DFT results

PBEsol predicts that VAgRb2S4 (space group Fddd) has an atomic volume of 27.3 Å³/atom. In experiments on VAgRb2S4 (Fddd), the volume is 28.16 Å³/atom (diffraction).
HSE06 predicts that beta-beryllium iodide (remark: it relaxed far from the starting structure) has an atomic volume of 37.7 Å³/atom. In experiments on it, the volume is 33.01 Å³/atom (diffraction).
MS2 gives In2Li2SiSe6 (space group Cc) an atomic volume of 25.5 Å³/atom. As measured, In2Li2SiSe6 (Cc) has a volume of 25.07 Å³/atom (296 K, diffraction).
RPBE predicts that 1T-platinum disulfide (space group P-3m1) (remark: it relaxed far from the starting structure) has an atomic volume of 27.9 Å³/atom. Measurements on it find a volume of 18.26 Å³/atom (diffraction).
optB88-vdW predicts that SrSeO4 (space group P21/c) has an atomic volume of 14.7 Å³/atom. Experiment gives it a volume of 14.52 Å³/atom (diffraction).
vdW-DF-cx gives Sr-åkermanite (strontium magnesium disilicate) (space group P-421m) an atomic volume of 13.8 Å³/atom. As measured, Sr2MgSi2O7 (P-421m) has a volume of 13.81 Å³/atom (293 K, diffraction).
HSEsol gives LaIr3 (space group R-3m) an atomic volume of 17.9 Å³/atom.
r2SCANh gives α-lithium nitride an atomic volume of 10.8 Å³/atom. Experiment gives it a volume of 11.36 Å³/atom (diffraction).
rVV10 predicts that tantalum tetrachloride (space group C2/m) has an atomic volume of 24.4 Å³/atom. In the lab, it shows a volume of 24.57 Å³/atom (diffraction).
HSE06+D3 gives Mo3Zn2O8 (space group P63mc) an atomic volume of 10.7 Å³/atom. Measurements on Mo3Zn2O8 (P63mc) find a volume of 10.94 Å³/atom (diffraction).
SCAN predicts that sodium indate (space group R-3m) has an atomic volume of 12.2 Å³/atom.
vdW-DF3-opt2 predicts that chalcopyrite AgGaS2 (space group I-42d) has an atomic volume of 21.6 Å³/atom. Measurements on AgGaS2 (I-42d) find a volume of 21.15 Å³/atom (diffraction).
PET-MAD (a learned potential that was trained on r2SCAN), at its own relaxed structure and not DFT's predicts that tetragonal magnesium fluoride has an atomic volume of 10.8 Å³/atom. In the lab, it shows a volume of 10.87 Å³/atom (diffraction).
OFR2 predicts that rock-salt strontium sulfide has an atomic volume of 26.8 Å³/atom. Experiment gives SrS (Fm-3m) a volume of 27.26 Å³/atom (diffraction).
LDA gives NaCl-type ytterbium monoselenide an atomic volume of 22.5 Å³/atom. Experimentally, it has a volume of 26.09 Å³/atom (diffraction).
PBE0 gives CaCl2-type calcium bromide an atomic volume of 33.7 Å³/atom. Experimentally, it has a volume of 32.74 Å³/atom (diffraction).